First-principles data

Formula & Space group & System & Theory & Remark & Result & expt. \\
\hline
CoPt3O6 & Cmmm & - & GGA-PBEsol & not the ground state & largest local magnetic moment (spin contribution) 2.539 μB & - \\
Fe2BiSbO8 & Immm & +0.8% uniaxial strain along [100] & r²SCAN & - & largest local magnetic moment (spin contribution) 4.050 μB; strain-induced change in total energy 0.657 meV per atom; σ (uniaxial, tension positive) 2.263 GPa & - \\
MnCs2Cl5Br & #107 & - & optB88-vdW+U+SOC & - & largest local magnetic moment (spin contribution) 3.504 μB; magnitude of the largest atomic orbital magnetic moment 0.003 μB & - \\
VPbO2 & R-3m & - & r²SCAN & - & largest local magnetic moment (spin contribution) 1.580 μB & - \\
ScSbNi2O6 & #146 & - & r²SCANh & not the ground state & largest local magnetic moment (spin contribution) 1.713 μB & ordered moment = 1.72 μB (for Ni, 4 K, neutron powder diffraction) \\
Mn2SrBa2O8 & #166 & -1.5% equibiaxial strain in (0001) & r²SCAN+rVV10 & - & largest local magnetic moment (spin contribution) 1.534 μB; strain-induced change in total energy 3.016 meV per atom; ⟨σ_∥⟩ (tension positive) -2.233 GPa & - \\
Y2NiGeO6 & #148 & - & HSE & - & largest local magnetic moment (spin contribution) 1.737 μB & - \\
Ag3Ni2 & #166 & - & GGA-PBEsol & doubtful & largest local magnetic moment (spin contribution) 0.245 μB & - \\
AlDyO3 & #167 & - & GGA-PBEsol & - & largest local magnetic moment (spin contribution) 4.832 μB & AlDyO3 (Pnma): ordered moment = 8.2 μB (for Dy, 1.5 K) \\
TiCrNaS4 & #8 & pressurized to 10 GPa & r²SCAN & - & largest local magnetic moment (spin contribution) 2.693 μB & - \\
LiFeF4 & Cmmm & -0.8% uniaxial strain along [100] & r²SCAN+rVV10 & - & largest local magnetic moment (spin contribution) 4.107 μB; strain-induced change in total energy 0.399 meV per atom; σ (uniaxial, tension positive) -1.517 GPa & - \\
RuLiF6 & #149 & +2.4% equibiaxial strain in (0001) & r²SCAN & - & largest local magnetic moment (spin contribution) 1.834 μB; strain-induced change in total energy 2.638 meV per atom; ⟨σ_∥⟩ (tension positive) 1.430 GPa & - \\